{"compound": "rock salt GaN with Zn on 12.5% of the cation sites and Mo on 4.17% of the cation sites", "system": "stress-free, one quasi-random Ga40Zn6Mo2N48 cell", "method": "GGA-PBEsol", "remark": "not checked against measurements", "lattice constant a [Å]": 4.249}
{"compound": "wurtzite Al0.75Sc0.25N with La on 16.7% of the cation sites", "system": "(0001) film at +2% biaxial strain, one quasi-random Al28Sc12La8N48 cell", "method": "r2SCAN+rVV10", "remark": "not checked against measurements", "lattice constant a [Å]": 3.431, "lattice constant c [Å]": 5.092}
{"compound": "anatase cell of 16 TiO2 units with 1 of its titanium atoms replaced by cerium", "system": "stress-free, space group C2, the ideal anatase cell's axes a ≤ b", "method": "r2SCAN+rVV10", "remark": "not checked against measurements", "lattice constant a [Å]": 3.803, "lattice constant b [Å]": 3.803, "lattice constant c [Å]": 9.711, "volume per formula unit [Å³]": 35.11, "largest deviation of a cell angle from 90° [degrees]": 0.1}
{"compound": "AlN, layered hexagonal, buckling suppressed by constraint, La dopant on 16.7% of cation sites", "system": "epitaxially strained to the (0001) plane of the wurtzite phase at -1% biaxial strain, single Al40La8N48 SQS", "method": "r2SCAN meta-GGA", "remark": "not checked against measurements", "lattice constant a [Å]": 3.218, "lattice constant c [Å]": 5.379}
{"compound": "rock salt AlN", "system": "at its own relaxed lattice constants", "method": "r2SCAN meta-GGA", "lattice constant a [Å]": 4.039}
{"compound": "wurtzite GaN alloyed with Zn and Sn at 8.33% and 8.33% of the cation sites, respectively", "system": "zero pressure, one Ga40Zn4Sn4N48 SQS", "method": "r2SCAN+rVV10", "remark": "not checked against measurements", "lattice constant a [Å]": 3.211, "lattice constant c [Å]": 5.219}
{"compound": "TiO2 (anatase, 16 f.u.) with La on 1 of the Ti sites and F on 1 of the O sites", "system": "zero-stress geometry in Pm, lowest-energy atomic arrangement found, directions of the perfect anatase cell, taking a ≤ b", "method": "r2SCAN+rVV10", "remark": "not checked against measurements", "lattice constant a [Å]": 3.784, "lattice constant b [Å]": 3.786, "lattice constant c [Å]": 9.996, "volume per formula unit [Å³]": 35.80, "largest deviation of a cell angle from 90° [degrees]": 0.2}
{"compound": "TiO2 (anatase, 8 f.u.) with Al on 1 of the Ti sites and Cl on 1 of the O sites", "system": "relaxed to zero stress, lowest-energy configuration sampled, SG P1, axes as in ideal anatase, a ≤ b", "method": "DFT-LDA", "remark": "not checked against measurements", "lattice constant a [Å]": 3.717, "lattice constant b [Å]": 3.846, "lattice constant c [Å]": 9.419, "volume per formula unit [Å³]": 33.66, "largest deviation of a cell angle from 90° [degrees]": 0.4}
{"compound": "AlB2-type VB2", "space_group": "P6/mmm", "method": "r2SCAN meta-GGA", "lattice constant a [Å]": 2.985, "lattice constant c [Å]": 3.013, "experiment": "a = 2.998, c = 3.055 Å (C32 (AlB2 type))"}
{"compound": "Zn-doped zincblende Al0.75Sc0.25N (6.25% cation substitution) with charge-compensating vacancies on 2.08% of the N sites", "system": "zero pressure, one Al33Sc12Zn3N47 SQS", "method": "r2SCAN meta-GGA", "remark": "not checked against measurements", "lattice constant a [Å]": 4.505}
{"compound": "Hf-doped wurtzite GaN with Hf on 18.8% of cation sites and charge-compensating vacancies on 6.25% of cation sites", "system": "zero pressure, one Ga36Hf9N48 SQS", "method": "HSE06 hybrid DFT", "remark": "not checked against measurements", "lattice constant a [Å]": 3.273, "lattice constant c [Å]": 5.167}
{"compound": "wurtzite GaN alloyed with Ca and Hf at 8.33% and 8.33% of the cation sites, respectively", "system": "film orientation (0001), 0% biaxial strain, Ga40Ca4Hf4N48 simulation cell, one quasi-random structure", "method": "GGA-PBEsol", "remark": "not checked against measurements", "lattice constant a [Å]": 3.266, "lattice constant c [Å]": 5.230}
{"compound": "orthorhombic Ni3 Si5 Y2", "space_group": "Ibam, #72", "system": "cell edges c, a, b in order of increasing length", "method": "r2SCAN meta-GGA", "lattice constant a [Å]": 9.553, "lattice constant b [Å]": 11.058, "lattice constant c [Å]": 5.634, "experiment": "a = 9.565, b = 11.128, c = 5.645 Å (X-ray diffraction, on the paper's own axes)"}
{"compound": "hexagonal Ga4 Nb5", "space_group": "P6_3/mcm, #193", "method": "r2SCAN meta-GGA", "lattice constant a [Å]": 7.958, "lattice constant c [Å]": 5.438, "experiment": "a = 7.962, c = 5.441 Å (diffraction)"}
{"compound": "wurtzite AlN with In on 12.5% of the cation sites and La on 12.5% of the cation sites", "system": "stress-free, one quasi-random Al36In6La6N48 cell", "method": "HSE06 hybrid DFT", "remark": "not checked against measurements", "lattice constant a [Å]": 3.263, "lattice constant c [Å]": 5.208}
{"compound": "Y-doped rocksalt Al0.83Sc0.17N with 2.08% of the cation sites substituted", "system": "zero pressure, one Al39Sc8YN48 SQS", "method": "GGA-PBEsol", "remark": "not checked against measurements", "lattice constant a [Å]": 4.155}
{"compound": "polar orthorhombic (Pca21) HfO2 with Er on 6.25% of the cation sites and compensating vacancies on 1.56% of the O sites", "system": "(001) film at 0% biaxial strain, one quasi-random Hf30Er2O63 cell", "method": "DFT-LDA", "remark": "not checked against measurements", "lattice constant a [Å]": 5.193, "lattice constant b [Å]": 4.991, "lattice constant c [Å]": 5.025}
{"compound": "Pca2_1 ZrO2:Si (6.25% of cation sites) with the dopants placed in successive adjacent cation planes perpendicular to the polar phase's c axis", "system": "no applied stress or strain, modeled with a Zr30Si2O64 cell", "method": "HSE06 hybrid DFT", "remark": "not checked against measurements", "lattice constant a [Å]": 5.315, "lattice constant b [Å]": 5.033, "lattice constant c [Å]": 5.067}
{"compound": "AlN (wurtzite), B content 16.7% of cation sites", "system": "film orientation (0001), -1% biaxial strain, Al40B8N48 simulation cell, one quasi-random structure", "method": "DFT-LDA", "remark": "not checked against measurements", "lattice constant a [Å]": 2.972, "lattice constant c [Å]": 4.841}
{"compound": "wurtzite GaN with B on 8.33% of the cation sites", "system": "stress-free, one quasi-random Ga44B4N48 cell", "method": "r2SCAN+rVV10", "remark": "not checked against measurements", "lattice constant a [Å]": 3.125, "lattice constant c [Å]": 5.093}
{"compound": "wurtzite GaN alloyed with Mg and Si at 4.17% and 4.17% of the cation sites, respectively", "system": "zero pressure, one Ga44Mg2Si2N48 SQS", "method": "DFT-LDA", "remark": "not checked against measurements", "lattice constant a [Å]": 3.149, "lattice constant c [Å]": 5.132}
{"compound": "ZnO (wurtzite), Be content 8.33% of cation sites", "system": "film orientation (0001), +2% biaxial strain, Zn44Be4O48 simulation cell, one quasi-random structure", "method": "r2SCAN meta-GGA", "remark": "not checked against measurements", "lattice constant a [Å]": 3.252, "lattice constant c [Å]": 5.034}
{"compound": "Al0.75Sc0.25N, layered hexagonal, buckling suppressed by constraint, La dopant on 8.33% of cation sites", "system": "epitaxially strained to the (0001) plane of the wurtzite phase at -2% biaxial strain, single Al32Sc12La4N48 SQS", "method": "GGA-PBEsol", "remark": "not checked against measurements", "lattice constant a [Å]": 3.231, "lattice constant c [Å]": 4.721}
{"compound": "TiO2 (anatase, 8 f.u.) with In on 2 of the Ti sites and F on 2 of the O sites", "system": "most stable of the configurations tested, unstressed P-421m structure, axes as in ideal anatase with a ≤ b", "method": "r2SCAN+rVV10", "remark": "not checked against measurements", "lattice constant a [Å]": 3.808, "lattice constant b [Å]": 3.808, "lattice constant c [Å]": 10.199, "volume per formula unit [Å³]": 36.98}
{"compound": "zb-GaN:Zn,Zr with Zn on 8.33% and Zr on 8.33% of cation sites", "system": "zero pressure, one Ga40Zn4Zr4N48 SQS", "method": "GGA-PBEsol", "remark": "not checked against measurements", "lattice constant a [Å]": 4.544}
{"compound": "polar Pca2₁ Hf0.5Zr0.5O2 containing Y on 12.5% of cation sites together with compensating O-site vacancies on 3.12% of O sites", "system": "zero pressure, one Hf14Zr14Y4O62 SQS", "method": "GGA-PBEsol", "lattice constant a [Å]": 5.245, "lattice constant b [Å]": 5.073, "lattice constant c [Å]": 5.118}
{"compound": "polar orthorhombic (Pca21) ZrO2 with Ba on 6.25% of the cation sites and W on 6.25% of the cation sites", "system": "zero pressure, one Zr28Ba2W2O64 SQS", "method": "r2SCAN+rVV10", "remark": "not checked against measurements", "lattice constant a [Å]": 5.332, "lattice constant b [Å]": 5.117, "lattice constant c [Å]": 5.145}
{"compound": "(Ca, Ta) co-doped anatase TiO2 (1 Ca_Ti + 2 Ta_Ti in 16 f.u.)", "system": "relaxed to zero stress, lowest-energy configuration sampled, SG P1, axes as in ideal anatase, a ≤ b", "method": "DFT-LDA", "remark": "not checked against measurements", "lattice constant a [Å]": 3.775, "lattice constant b [Å]": 3.776, "lattice constant c [Å]": 9.684, "volume per formula unit [Å³]": 34.51, "largest deviation of a cell angle from 90° [degrees]": 0.2}
{"compound": "wurtzite AlN alloyed with Ca and Hf at 16.7% and 16.7% of the cation sites, respectively", "system": "zero pressure, one Al32Ca8Hf8N48 SQS", "method": "GGA-PBEsol", "remark": "not checked against measurements", "lattice constant a [Å]": 3.303, "lattice constant c [Å]": 5.135}
{"compound": "superlattice built from repeated rutile TiO2/GeO2 (001) bilayers", "system": "layers alternately 5 and 1 cation planes thick, unstressed C2/m cell, parent rutile coordinate system with a ≤ b", "method": "DFT-LDA", "remark": "not checked against measurements", "lattice constant a [Å]": 4.526, "lattice constant b [Å]": 4.526, "lattice constant c [Å]": 2.914, "volume per formula unit [Å³]": 29.85, "largest deviation of a cell angle from 90° [degrees]": 0.1}
{"compound": "charge-compensated Gd/Ga co-doped polar orthorhombic Hf0.5Zr0.5O2 (Pca2_1) with Gd on 3.12% and Ga on 3.12% of cation sites and vacancies on 1.56% of O sites", "system": "zero pressure, one Hf15Zr15GdGaO63 SQS", "method": "r2SCAN meta-GGA", "remark": "not checked against measurements", "lattice constant a [Å]": 5.264, "lattice constant b [Å]": 5.061, "lattice constant c [Å]": 5.093}
{"compound": "(10-10)-oriented 180° domain wall in Al0.667Mg0.167Si0.167N with the wurtzite structure", "system": "IDB* zigzag wall, one random alloy configuration, 216-site supercell", "method": "r2SCAN+rVV10", "lattice constant a (of a single domain) [Å]": 3.114, "lattice constant c (of a single domain) [Å]": 4.987}